Calculated properties

Task: estimate the PBEsol result for MgInB$_{2}$C$_{2}$ (Pmm2).
Answer: atomic volume 11.6 Å3/atom

Task: estimate the LDA result for SnSc$_{2}$S$_{2}$Te$_{2}$ (I-4m2) (remark: doubtful: it includes the strain energy of another functional's geometry).
Answer: formation energy per atom -1.06 eV per atom

Q: What does r2SCAN give for fcc gold?
A: The atomic volume is 17.6 Å3/atom.
In the lab, it shows a volume of 16.96 Å³/atom (diffraction).

Task: estimate the rigid-ion Morse (force field) result for GeZr2O6 (C222).
Answer: polycrystalline shear modulus in the Voigt-Reuss-Hill approximation 7.88 GPa and Young's modulus (Voigt–Reuss–Hill average) 22.94 GPa

Q: What does optB86b-vdW give for GeSi$_{3}$O$_{8}$ (P-4)?
A: The theoretical minimum vertical band gap is 5.050 eV.

Task: estimate the rev-vdW-DF2 result for W$_{4}$Ti (R-3m).
Answer: atomic volume 15.8 Å3/atom

Q: What does PBE give for SnGeO$_{4}$ (Pmn2$_{1}$)?
A: The distance from tin to the furthest atom in its first coordination sphere is 2.108 angstrom.

Task: estimate the MACE-MPA-0 (machine-learned potential) result for Cs2Ge2Cl3Br3 (Cm).
Answer: formation energy per atom -1.38 eV per atom

Q: What does PET-OMat-S (machine-learned potential) give for W$_{2}$PtGe$_{5}$ (P4/mmm)?
A: The formation energy per atom is 0.45 eV per atom.

Task: estimate the PBEsol result for BaSnN$_{2}$C$_{2}$S$_{2}$Cl$_{2}$ (Pm) (-1.6% biaxial strain in the (001) plane).
Answer: theoretical electronic band gap 2.44 eV

Q: What does PBE give for WTa3O8 (Cmmm)?
A: The cell length a is 7.049 angstrom, the lattice parameter b is 7.084 angstrom, the lattice parameter c is 5.694 angstrom, the crystallographic density D$_{x}$ is 9.983 g/cc, the average distance from each atom to its closest neighbor is 2.017 angstrom and the shortest Ta nearest-neighbour distance is 2.024 angstrom.

Task: estimate the revPBE+D3(BJ) result for silver(I) iodide (AgI) (Fm-3m).
Answer: hole eff. mass (directional harmonic avg.) 0.393 m₀

Q: What does SevenNet-0 (machine-learned potential) give for Pb2SnSe3 (P-3m1)?
A: The C44 is 32.25 GPa, the Voigt-Reuss-Hill Poisson ratio ν$_{VRH}$ is 0.310, the longitudinal wave speed c$_{L}$ in a polycrystal is 3.031 km/s, the speed of sound (shear waves, polycrystal) is 1.592 km/s and the Debye temperature from elastic wave velocities is 171.8 K.

Q: What does PET-MAD-S 1.6 (machine-learned potential) give for copper gallium selenide (CuGaSe$_{2}$) (Pmn2$_{1}$) (-1% biaxial strain in the (100) plane)?
A: The E(ε) − E(0) is 1.637 meV/atom and the average of the two in-plane principal stresses (tension taken as positive) is -1.165 GPa.

Task: estimate the PBE+D3 result for Cs$_{2}$LiInI$_{6}$ (P4/mmm) (remark: doubtful).
Answer: DOS within ~0.2 eV of E$_{F}$ 0.157 states/eV per atom

Q: What does PBEsol give for Sc$_{2}$InAl$_{2}$N$_{5}$ (C2/m) (-1% biaxial strain in the (010) plane)?
A: The cell length a is 10.01 angstrom, the lattice parameter b is 3.116 angstrom, the lattice parameter c is 7.529 angstrom, the crystallographic density D$_{x}$ is 5.340 g/cc, the average distance from each atom to its closest neighbor is 2.083 angstrom and the shortest Sc nearest-neighbour distance is 2.110 angstrom.

Q: What does PBEsol give for Al4PAs2Sb (Amm2)?
A: The formation energy per atom is -0.35 eV per atom.

Q: What does PBE+U give for Y$_{2}$Zn$_{2}$MnO$_{7}$ (P-42$_{1}$m)?
A: The net magnetization is 0.25 μB per atom.

Q: What does PBE+D3(BJ) give for AgIn (P4/mmm)?
A: The atomic volume is 20.1 Å3/atom.

Task: estimate the PET-OMat-S+D3(BJ) (machine-learned potential) result for BN (F-43m).
Answer: atomic volume 5.9 Å3/atom
Experiment gives it a volume of 5.91 Å³/atom (diffraction).

Q: What does WC give for Ru$_{2}$Rh (Cmcm)?
A: The DOS within ~0.2 eV of E$_{F}$ is 0.841 states/eV per atom.

Q: What does r2SCAN give for Ni$_{4}$Sb$_{3}$S$_{5}$ (R3)?
A: The DOS within ~0.4 eV of E$_{F}$ is 0.512 states/eV per atom.

Q: What does r2SCAN give for B2 RuHf (Pm-3m)?
A: The C44 is 88.26 GPa, the Voigt-Reuss-Hill Poisson ratio ν$_{VRH}$ is 0.279, the longitudinal wave speed c$_{L}$ in a polycrystal is 5.103 km/s, the speed of sound (shear waves, polycrystal) is 2.826 km/s and the Debye temperature from elastic wave velocities is 366.0 K.

Task: estimate the MACE-MPA-0 (machine-learned potential) result for InGa$_{4}$AlP$_{6}$ (R3).
Answer: incompressibility 81 GPa

Task: estimate the r2SCAN result for PtCuAl$_{3}$ (P-3m1).
Answer: theoretical electronic band gap 0.00 eV

Task: estimate the PBE result for MnGa (Pm-3m) (on the lattice of MnNi).
Answer: average distance from each atom to its closest neighbor 2.510 angstrom and average distance from the Ga site to its 8 nearest neighbors 2.510 angstrom

Q: What does r2SCAN give for GeMgO$_{2}$ (P2$_{1}$/m)?
A: The atomic volume is 13.6 Å3/atom.

Q: What does r2SCAN give for Ni2MnGa (Fm-3m)?
A: The DOS within ~0.2 eV of E$_{F}$ is 0.701 states/eV per atom, the avg. Fermi velocity v$_{F}$ is 4.152 10⁵ m/s, the spin polarization near the Fermi level is -50.46 %, the C11 is 118.9 GPa, the C12 is 185.1 GPa and the C44 is 121.1 GPa.
Experimentally, it has a C11 of 152 GPa (ultrasonic velocities at room temperature), a C12 of 92 GPa (L2_1 austenite, single crystal, 300 K, near-stoichiometric, ultrasound) and a C44 of 103 GPa (ultrasonic velocities at room temperature).

Task: estimate the PBEsol result for C54 titanium digermanide (Fddd) (+1.5% uniaxial strain along [010]).
Answer: atomic volume 15.7 Å3/atom
In the lab, unstrained TiGe2 (Fddd) shows a volume of 15.97 Å³/atom (diffraction).

Task: estimate the PBEsol result for Al2GeSiO7 (Cm).
Answer: effective mass of electrons 0.44 m₀

Q: What does GLLB-SC give for HgZnS2 (Cm)?
A: The theoretical minimum vertical band gap is 1.365 eV.

Q: What does PET-OMat-S (machine-learned potential) give for CaAl2HfO6 (Imm2) (at 12 GPa)?
A: The atomic volume is 9.6 Å3/atom.